Q: What does PET-OMat-S (machine-learned potential) give for Ti₃N₄ (space group R3̄m)?
A: The K_0 is 214 GPa.
In the lab, Ti3N4 (I-43d) shows a bulk modulus of 290 GPa (X-ray P-V equation of state in a diamond anvil cell).

Q: What does PBEsol give for Pd₃Ag₂AuO₆ (space group P2/m)?
A: The K_0 is 144 GPa.

Task: estimate the PET-OMat-S (machine-learned potential) result for Zr2VC3 (space group P4/mmm).
Answer: K_0 225 GPa

Task: estimate the PBEsol result for LiLaS2 (space group I41/amd).
Answer: K_0 47 GPa

Task: estimate the rVV10 result for NaTaOCl4 (space group C2).
Answer: K_0 25 GPa

Q: What does PET-OMAD-S (machine-learned potential) give for Ga₂Al₂N₃Sb (space group Cmm2)?
A: The K_0 is 122 GPa.

Task: estimate the PET-OMAD-S (machine-learned potential) result for rock-salt ScSb (space group Fm3̄m).
Answer: K_0 68 GPa
Experiment gives ScSb (Fm-3m) a bulk modulus of 58 GPa.

Q: What does MACE-MPA-0 (machine-learned potential) give for Lu₂NO (space group R3̄m)?
A: The K_0 is 171 GPa.

Q: What does PBEsol give for CoGaF₆ (space group R3̄)?
A: The K_0 is 35 GPa.

Q: What does rVV10 give for Pt₃S₄TeSe (space group Cm)?
A: The K_0 is 47 GPa.

Task: estimate the MACE-MPA-0 (machine-learned potential) result for Ca₂PdCuP₂ (space group P6̄m2).
Answer: K_0 73 GPa

Q: What does PET-OMAD-S (machine-learned potential) give for ordered In₀.₈Al₀.₂N (space group R3m)?
A: The K_0 is 140 GPa.

Q: What does SevenNet-l3i5 (machine-learned potential) give for ordered MnCdS₀.₅Se₁.₅ (space group R3m) (remark: not the ground state)?
A: The K_0 is 62 GPa.

Q: What does PBEsol give for Mo6AlGe (space group Pm-3)?
A: The K_0 is 249 GPa.

Task: estimate the LDA result for Ba₂RhTaO₆ (space group Fm3̄m).
Answer: K_0 202 GPa

Task: estimate the PBEsol result for Cs₂PdS₂ (space group Immm).
Answer: K_0 35 GPa